Calculated properties

Within DFT-PBEsol, SrZnSbF in P4/nmm, #129 is found to have a cell volume per atom of 21 Å³ per atom.

BaIr₂P₂ in I4/mmm, #139 was studied in PET-OMAD-S (machine-learned potential), where its cell volume per atom equals 19 Å³ per atom. In the lab, it shows a volume of 19.58 Å³/atom (diffraction).